Simulation summary

* ordered In0.125Ga0.125Al0.75 (Immm, no. 71): PBEsol calculated band gap 0.00 eV
* rock-salt LiBr (Fm-3m), (001) surface, 13.8 Å film: PBEsol calculated band gap 4.90 eV [experiment: bulk LiBr (Fm-3m): band gap = 7.6 eV]